Relaxed structures from a DFT study of Cd on Al's site in Y3Al5O12 (Ia-3d)

They can include metastable forms and reference structures, such as a clean host or a free molecule. Learned potentials proposed many of the starting structures, and made any amorphous part.

A periodic cell (Al19CdO48Y12, charge -1), relaxed in HSE06 with forces of up to 0.10 eV/Å left:
80
Lattice="6.0052 6.0052 -6.0052 6.0052 6.0052 6.0052 6.0052 -6.0052 -6.0052" pbc="T T T"
O 11.64 0.788 -9.982
Al 10.499 0.023 -8.922
O 13.247 2.433 -8.63
O 9.326 1.214 -8.353
Al 12.011 3 -7.521
O 8.431 3.393 -7.2
O 7.784 -0.401 -6.61
O 6.795 -3.976 -6.38
O 11.408 1.778 -6.408
O 12.607 4.206 -6.371
Al 9.006 -1.514 -6.008
Al 6.006 0 -6.007
Y 8.988 1.494 -6.01
Al 9.097 4.492 -5.984
Y 14.992 4.5 -6.041
O 6.656 1.75 -5.643
O 10.212 -0.363 -5.412
O 13.761 6.369 -5.358
O 8.037 5.633 -5.219
O 8.44 -2.622 -4.771
O 14.414 2.642 -4.791
O 9.666 3.319 -4.794
Y 6.041 -2.981 -4.503
Al 5.983 2.916 -4.495
Y 12.009 2.98 -4.512
O 12.376 0.65 -4.257
O 6.369 -0.594 -4.207
O 11.611 5.402 -4.229
O 8.648 1.216 -3.605
O 15.406 4.812 -3.582
O 9.389 7.241 -3.575
O 7.199 3.58 -3.395
O 13.228 8.407 -3.366
O 4.795 2.347 -3.32
Al 3.004 -3.002 -3.005
Y 4.508 0.005 -2.982
Al 7.521 0.001 -3.001
Y 10.508 -0.034 -3.027
Al 3.004 3.003 -3.004
Al 9.009 3.003 -3.004
Y 7.513 6.038 -2.98
Al 10.498 6.005 -3.007
Y 13.508 6.003 -3.025
O 13.224 3.66 -2.688
O 4.791 -2.401 -2.643
O 10.819 2.425 -2.613
O 8.629 -1.236 -2.435
O 2.611 1.194 -2.426
O 9.372 4.788 -2.403
O 6.407 0.603 -1.779
O 5.643 5.357 -1.751
O 11.648 6.599 -1.801
Y 6.009 3.025 -1.495
Al 12.035 3.09 -1.514
Y 11.978 8.987 -1.507
O 8.353 2.686 -1.214
O 3.605 3.365 -1.219
O 9.578 8.627 -1.238
O 9.982 0.373 -0.789
O 4.258 -0.365 -0.651
O 7.805 6.371 -0.596
O 11.362 4.256 -0.365
Cd 0.002 0 -0.002
Al 6.006 0 -0.001
Y 3.028 1.505 0.03
Al 8.921 1.512 -0.024
Y 9.029 4.514 0
Al 6.007 6.006 -0.001
Al 9.012 7.519 -0.001
O 5.412 1.799 0.362
O 6.61 4.228 0.399
O 11.225 9.981 0.371
O 10.235 6.407 0.603
O 9.587 2.613 1.191
Al 6.007 3.006 1.512
O 8.692 4.792 2.343
O 4.771 3.572 2.621
Al 7.519 5.982 2.913
Al 3.004 3.003 3.001
O 6.38 5.218 3.974

A periodic cell (Al19CdO48Y12, net moment 1 μB), relaxed in HSE06 with forces of up to 0.18 eV/Å left:
80
Lattice="6.0052 6.0052 -6.0052 6.0052 6.0052 6.0052 6.0052 -6.0052 -6.0052" pbc="T T T"
O 11.641 0.736 -10.053
Al 10.489 0 -8.934
O 13.228 2.413 -8.644
O 9.345 1.211 -8.369
Al 12.006 2.999 -7.516
O 8.413 3.385 -7.21
O 7.788 -0.389 -6.619
O 6.791 -3.964 -6.373
O 11.411 1.78 -6.393
O 12.607 4.206 -6.372
Al 9.007 -1.499 -6.01
Al 6.007 0 -6.007
Y 8.99 1.498 -6.011
Al 9.085 4.482 -6.007
Y 14.983 4.469 -6.024
O 6.657 1.742 -5.636
O 10.216 -0.356 -5.409
O 13.781 6.363 -5.381
O 7.967 5.635 -5.273
O 8.452 -2.603 -4.762
O 14.409 2.627 -4.792
O 9.649 3.337 -4.795
Y 6.05 -2.932 -4.513
Al 5.983 2.909 -4.49
Y 12.006 2.995 -4.511
O 6.376 -0.601 -4.209
O 12.374 0.63 -4.244
O 11.627 5.405 -4.23
O 8.649 1.211 -3.602
O 15.401 4.802 -3.599
O 9.382 7.226 -3.601
O 7.201 3.59 -3.394
O 13.229 8.403 -3.369
O 4.79 2.345 -3.319
Y 10.495 -0.021 -3.059
Al 3.004 -3.003 -3.005
Y 4.517 0.001 -2.989
Al 7.512 0.002 -2.996
Al 3.004 3.003 -3.005
Al 9.009 3.003 -3.006
Y 7.522 6.027 -2.952
Al 10.506 6.003 -3.014
Y 13.506 6.002 -3.024
O 13.228 3.66 -2.692
O 4.789 -2.398 -2.639
O 10.818 2.417 -2.617
O 8.637 -1.22 -2.408
O 2.621 1.203 -2.411
O 9.369 4.795 -2.408
O 6.393 0.603 -1.78
O 5.645 5.376 -1.766
O 11.643 6.607 -1.802
Y 6.013 3.011 -1.501
Al 12.036 3.096 -1.521
Y 11.967 8.941 -1.497
O 8.37 2.67 -1.217
O 3.61 3.378 -1.217
O 9.567 8.608 -1.248
O 10.051 0.371 -0.736
O 4.237 -0.355 -0.63
O 7.804 6.36 -0.601
O 11.362 4.264 -0.376
Al 6.007 0.001 -0.003
Y 3.033 1.536 0.015
Al 8.934 1.527 -0.003
Y 9.03 4.504 0.004
Al 6.007 6.005 -0.002
Al 9.01 7.505 0
O 5.412 1.8 0.363
O 6.608 4.225 0.382
O 11.227 9.97 0.364
O 10.231 6.395 0.607
O 9.607 2.62 1.201
Al 6.013 3.007 1.507
O 8.674 4.794 2.361
O 4.79 3.592 2.634
Al 7.531 6.006 2.925
Al 3.004 3.003 3
O 6.378 5.271 4.043
Cd 6.007 6.006 6.002

A periodic cell (Al19CdO48Y12, charge +1, net moment 2 μB), relaxed in HSE06:
80
Lattice="6.0052 6.0052 -6.0052 6.0052 6.0052 6.0052 6.0052 -6.0052 -6.0052" pbc="T T T"
O 11.652 0.725 -10.055
Al 10.482 -0.009 -8.935
O 13.233 2.411 -8.631
O 9.347 1.212 -8.376
Al 12.005 2.996 -7.506
O 8.405 3.379 -7.212
O 7.787 -0.378 -6.614
O 6.73 -4.048 -6.368
O 11.405 1.78 -6.385
O 12.613 4.208 -6.371
Al 9.002 -1.499 -6.013
Al 6.007 0 -6.007
Y 8.998 1.492 -6.014
Al 9.083 4.475 -6.016
Y 14.937 4.476 -6.027
O 6.628 1.766 -5.643
O 10.215 -0.364 -5.405
O 13.778 6.369 -5.386
O 7.963 5.645 -5.284
O 8.417 -2.624 -4.786
O 14.409 2.63 -4.791
O 9.643 3.342 -4.795
Y 6.026 -2.926 -4.477
Al 6.016 2.929 -4.476
Y 12.005 2.991 -4.515
O 6.372 -0.6 -4.21
O 12.375 0.622 -4.241
O 11.634 5.399 -4.227
O 8.636 1.216 -3.611
O 15.392 4.801 -3.608
O 9.387 7.226 -3.597
O 7.212 3.608 -3.38
O 13.227 8.402 -3.377
O 4.795 2.369 -3.343
Y 10.482 -0.02 -3.082
Al 3.004 -3.003 -3.004
Y 4.515 0.008 -2.993
Al 7.506 0.006 -2.997
Al 3.004 3.003 -3.004
Al 9.009 3.003 -3.005
Al 10.512 5.999 -3.012
Y 13.504 5.998 -3.016
Y 7.536 6.026 -2.927
O 13.224 3.637 -2.666
O 4.791 -2.396 -2.631
O 10.806 2.398 -2.628
O 8.631 -1.221 -2.411
O 2.627 1.205 -2.4
O 9.382 4.79 -2.398
O 6.385 0.606 -1.782
O 5.644 5.383 -1.768
O 11.646 6.606 -1.798
Y 6.014 3.015 -1.493
Al 12.002 3.077 -1.533
Y 11.992 8.931 -1.531
O 8.375 2.664 -1.214
O 3.61 3.376 -1.218
O 9.601 8.63 -1.223
O 10.056 0.361 -0.725
O 4.24 -0.363 -0.623
O 7.804 6.37 -0.603
O 11.39 4.239 -0.366
Cd 0.001 0.001 -0.002
Al 6.007 0 -0.002
Y 3.081 1.53 0.019
Al 8.935 1.531 0.007
Y 9.021 4.514 0.005
Al 6.007 6.005 -0.002
Al 9.016 7.505 0.004
O 5.405 1.798 0.363
O 6.614 4.225 0.376
O 11.288 10.054 0.359
O 10.232 6.384 0.605
O 9.613 2.627 1.203
Al 6.013 3.01 1.497
O 8.671 4.793 2.367
O 4.786 3.594 2.623
Al 7.537 6.014 2.926
Al 3.004 3.003 3.001
O 6.366 5.281 4.046

A periodic cell (Al19CdO48Y12, net moment 1 μB), relaxed in DD-RSH-CAM:
80
Lattice="6.0052 6.0052 -6.0052 6.0052 6.0052 6.0052 6.0052 -6.0052 -6.0052" pbc="T T T"
O 11.643 0.727 -10.042
Al 10.488 0.002 -8.932
O 13.234 2.423 -8.639
O 9.341 1.212 -8.382
Al 12.013 2.993 -7.516
O 8.442 3.392 -7.198
O 7.788 -0.384 -6.593
O 6.73 -4.042 -6.377
O 11.425 1.781 -6.393
O 12.601 4.2 -6.372
Y 14.941 4.509 -6.059
Al 9.004 -1.51 -6.012
Al 6.007 0 -6.007
Y 8.996 1.497 -6.015
Al 9.105 4.489 -5.98
O 6.62 1.767 -5.648
O 10.208 -0.362 -5.426
O 13.751 6.377 -5.371
O 8.053 5.643 -5.232
O 8.433 -2.639 -4.793
O 14.425 2.642 -4.793
O 9.656 3.315 -4.794
Y 6.031 -2.95 -4.486
Al 6.009 2.926 -4.482
Y 12.008 2.98 -4.51
O 6.362 -0.583 -4.207
O 12.367 0.616 -4.239
O 11.622 5.412 -4.224
O 8.637 1.214 -3.597
O 15.394 4.806 -3.581
O 9.402 7.247 -3.549
O 7.209 3.583 -3.388
O 13.22 8.426 -3.362
O 4.799 2.376 -3.34
Al 3.004 -3.002 -3.004
Y 4.507 0.008 -2.983
Al 7.508 0.002 -3.003
Y 10.475 -0.018 -3.037
Al 3.004 3.003 -3.004
Al 9.009 3.003 -3.004
Y 7.543 6.025 -2.972
Al 10.51 6.003 -3.005
Y 13.511 5.998 -3.026
O 13.219 3.63 -2.669
O 4.798 -2.421 -2.646
O 10.81 2.423 -2.621
O 8.616 -1.241 -2.46
O 2.624 1.2 -2.427
O 9.381 4.792 -2.412
O 6.396 0.594 -1.785
O 5.652 5.39 -1.77
O 11.656 6.589 -1.801
Y 6.01 3.025 -1.498
Al 12.009 3.08 -1.527
Y 11.987 8.955 -1.523
O 8.362 2.691 -1.215
O 3.593 3.363 -1.215
O 9.585 8.645 -1.216
O 9.965 0.363 -0.777
O 4.268 -0.372 -0.638
O 7.81 6.367 -0.583
O 11.399 4.239 -0.361
Cd 0.001 0 -0.002
Al 6.007 0 -0.002
Al 8.913 1.517 -0.029
Y 9.023 4.509 0.006
Al 6.007 6.005 -0.002
Al 9.014 7.515 0.003
Y 3.079 1.496 0.051
O 5.417 1.805 0.363
O 6.593 4.225 0.384
O 11.289 10.047 0.367
O 10.23 6.39 0.584
O 9.576 2.614 1.19
Al 6.006 3.013 1.507
O 8.678 4.794 2.373
O 4.784 3.583 2.63
Al 7.531 6.004 2.923
Al 3.004 3.003 3.001
O 6.375 5.279 4.033

A periodic cell (Al19CdO48Y12, charge -1), relaxed in DD-RSH-CAM with forces of up to 0.11 eV/Å left:
80
Lattice="6.0052 6.0052 -6.0052 6.0052 6.0052 6.0052 6.0052 -6.0052 -6.0052" pbc="T T T"
O 11.642 0.775 -9.977
Al 10.501 0.027 -8.917
O 13.245 2.448 -8.633
O 9.325 1.213 -8.363
Al 12.012 3 -7.521
O 8.45 3.393 -7.196
O 7.786 -0.399 -6.595
O 6.782 -3.971 -6.377
O 11.423 1.78 -6.406
O 12.594 4.203 -6.368
Al 9.007 -1.514 -6.008
Al 6.006 0 -6.007
Y 8.985 1.495 -6.011
Al 9.102 4.494 -5.98
Y 14.993 4.498 -6.042
O 6.644 1.749 -5.646
O 10.209 -0.361 -5.425
O 13.76 6.366 -5.37
O 8.041 5.635 -5.231
O 8.455 -2.625 -4.774
O 14.427 2.644 -4.793
O 9.656 3.318 -4.795
Y 6.043 -2.982 -4.5
Al 5.98 2.911 -4.497
Y 12.009 2.977 -4.511
O 12.373 0.637 -4.258
O 6.367 -0.581 -4.204
O 11.613 5.417 -4.227
O 8.65 1.214 -3.592
O 15.406 4.816 -3.563
O 9.386 7.239 -3.56
O 7.196 3.561 -3.395
O 13.225 8.421 -3.364
O 4.795 2.356 -3.319
Al 3.004 -3.002 -3.005
Y 4.507 0.005 -2.979
Al 7.521 0 -3.002
Y 10.505 -0.035 -3.027
Al 3.004 3.003 -3.005
Al 9.009 3.003 -3.004
Y 7.516 6.04 -2.98
Al 10.498 6.006 -3.007
Y 13.509 6.002 -3.028
O 13.223 3.65 -2.689
O 4.794 -2.415 -2.646
O 10.823 2.444 -2.612
O 8.632 -1.233 -2.45
O 2.611 1.19 -2.445
O 9.369 4.791 -2.417
O 6.405 0.587 -1.782
O 5.646 5.369 -1.75
O 11.651 6.587 -1.804
Y 6.009 3.028 -1.496
Al 12.039 3.095 -1.512
Y 11.977 8.987 -1.51
O 8.363 2.687 -1.213
O 3.591 3.362 -1.216
O 9.563 8.631 -1.235
O 9.977 0.37 -0.777
O 4.259 -0.363 -0.638
O 7.808 6.369 -0.584
O 11.374 4.257 -0.362
Cd 0.002 0 -0.002
Al 6.007 0 -0.001
Y 3.028 1.507 0.032
Al 8.917 1.51 -0.028
Y 9.032 4.513 0
Al 6.006 6.006 -0.001
Al 9.012 7.52 -0.001
O 5.425 1.803 0.36
O 6.595 4.226 0.398
O 11.237 9.976 0.368
O 10.233 6.405 0.587
O 9.568 2.612 1.187
Al 6.007 3.006 1.512
O 8.694 4.793 2.353
O 4.773 3.557 2.624
Al 7.518 5.979 2.908
Al 3.004 3.003 3.001
O 6.377 5.23 3.969

A periodic cell (Al19CdO48Y12, net moment 1 μB), relaxed in DD-RSH-CAM:
80
Lattice="6.0052 6.0052 -6.0052 6.0052 6.0052 6.0052 6.0052 -6.0052 -6.0052" pbc="T T T"
O 11.64 0.723 -10.05
Al 10.486 0.001 -8.93
O 13.227 2.427 -8.649
O 9.343 1.21 -8.38
Al 12.007 2.998 -7.519
O 8.433 3.383 -7.206
O 7.789 -0.391 -6.603
O 6.783 -3.954 -6.369
O 11.426 1.783 -6.393
O 12.594 4.203 -6.371
Al 9.01 -1.5 -6.009
Al 6.007 0 -6.007
Y 8.986 1.496 -6.014
Al 9.088 4.482 -6.005
Y 14.985 4.47 -6.025
O 6.644 1.739 -5.637
O 10.213 -0.353 -5.419
O 13.78 6.361 -5.393
O 7.969 5.635 -5.282
O 8.467 -2.608 -4.766
O 14.423 2.632 -4.796
O 9.638 3.335 -4.797
Y 6.056 -2.931 -4.51
Al 5.979 2.905 -4.491
Y 12.005 2.99 -4.512
O 6.372 -0.59 -4.203
O 12.373 0.616 -4.244
O 11.629 5.419 -4.227
O 8.653 1.208 -3.588
O 15.4 4.803 -3.582
O 9.378 7.224 -3.588
O 7.196 3.568 -3.392
O 13.227 8.417 -3.367
O 4.792 2.354 -3.317
Y 10.495 -0.025 -3.061
Al 3.004 -3.002 -3.005
Y 4.507 0.006 -2.981
Al 7.515 0 -2.995
Al 3.004 3.003 -3.005
Al 9.01 3.003 -3.005
Al 10.504 6.006 -3.015
Y 13.511 6.001 -3.027
Y 7.525 6.031 -2.948
O 13.226 3.652 -2.693
O 4.793 -2.41 -2.644
O 10.822 2.438 -2.618
O 8.641 -1.219 -2.422
O 2.618 1.203 -2.428
O 9.366 4.797 -2.423
O 6.39 0.587 -1.783
O 5.646 5.39 -1.767
O 11.647 6.596 -1.806
Y 6.013 3.016 -1.498
Al 12.04 3.101 -1.519
Y 11.963 8.935 -1.5
O 8.381 2.671 -1.213
O 3.596 3.374 -1.214
O 9.552 8.613 -1.244
O 10.05 0.371 -0.728
O 4.238 -0.355 -0.617
O 7.805 6.359 -0.59
O 11.375 4.266 -0.373
Cd 0.002 0 -0.003
Al 6.007 0 -0.002
Y 3.034 1.536 0.014
Al 8.93 1.524 -0.005
Y 9.031 4.511 0.003
Al 6.007 6.005 -0.002
Al 9.009 7.505 -0.001
O 5.425 1.803 0.361
O 6.593 4.223 0.382
O 11.236 9.959 0.359
O 10.23 6.396 0.594
O 9.586 2.624 1.195
Al 6.011 3.008 1.508
O 8.676 4.796 2.369
O 4.792 3.579 2.639
Al 7.533 6.005 2.919
Al 3.004 3.003 3
O 6.379 5.283 4.04

A periodic cell (Al19CdO48Y12, charge +1, net moment 2 μB), relaxed in DD-RSH-CAM with forces of up to 0.12 eV/Å left:
80
Lattice="6.0052 6.0052 -6.0052 6.0052 6.0052 6.0052 6.0052 -6.0052 -6.0052" pbc="T T T"
O 11.647 0.714 -10.056
Al 10.48 -0.008 -8.93
O 13.231 2.425 -8.636
O 9.346 1.21 -8.387
Al 12.008 2.994 -7.508
O 8.42 3.382 -7.212
O 7.789 -0.376 -6.598
O 6.719 -4.05 -6.374
O 11.421 1.783 -6.383
O 12.601 4.202 -6.367
Al 9 -1.501 -6.011
Al 6.007 -0.001 -6.006
Y 8.993 1.499 -6.018
Al 9.089 4.473 -6.017
Y 14.932 4.473 -6.034
O 6.615 1.765 -5.644
O 10.208 -0.36 -5.419
O 13.78 6.367 -5.4
O 7.964 5.642 -5.297
O 8.429 -2.63 -4.789
O 14.424 2.634 -4.796
O 9.632 3.34 -4.798
Y 6.032 -2.918 -4.474
Al 6.015 2.924 -4.476
Y 12.002 2.988 -4.51
O 6.368 -0.588 -4.204
O 12.373 0.608 -4.241
O 11.636 5.415 -4.224
O 8.64 1.211 -3.596
O 15.394 4.8 -3.592
O 9.383 7.225 -3.584
O 7.212 3.591 -3.384
O 13.221 8.418 -3.371
O 4.798 2.38 -3.341
Y 10.48 -0.027 -3.093
Al 3.003 -3.002 -3.004
Y 4.509 0.011 -2.989
Al 7.507 0.004 -2.995
Al 3.005 3.003 -3.004
Al 9.008 3.003 -3.005
Al 10.51 6.002 -3.013
Y 13.511 5.995 -3.019
Y 7.535 6.035 -2.92
O 13.221 3.625 -2.667
O 4.796 -2.411 -2.635
O 10.805 2.414 -2.627
O 8.636 -1.218 -2.425
O 2.625 1.207 -2.415
O 9.377 4.795 -2.414
O 6.383 0.591 -1.784
O 5.645 5.397 -1.768
O 11.65 6.592 -1.804
Y 6.017 3.019 -1.5
Al 12 3.084 -1.537
Y 11.981 8.919 -1.529
O 8.387 2.665 -1.212
O 3.595 3.37 -1.212
O 9.587 8.633 -1.222
O 10.057 0.367 -0.715
O 4.242 -0.362 -0.61
O 7.809 6.366 -0.589
O 11.405 4.237 -0.363
Cd 0.001 -0.001 0
Al 6.008 0 -0.002
Y 3.095 1.529 0.029
Al 8.929 1.534 0.008
Y 9.024 4.507 0.008
Al 6.006 6.005 -0.002
Al 9.019 7.506 0.002
O 5.421 1.803 0.36
O 6.597 4.223 0.375
O 11.3 10.054 0.361
O 10.229 6.38 0.59
O 9.597 2.625 1.204
Al 6.011 3.012 1.5
O 8.672 4.796 2.379
O 4.788 3.583 2.628
Al 7.541 6.017 2.919
Al 3.004 3.003 3.001
O 6.371 5.295 4.046
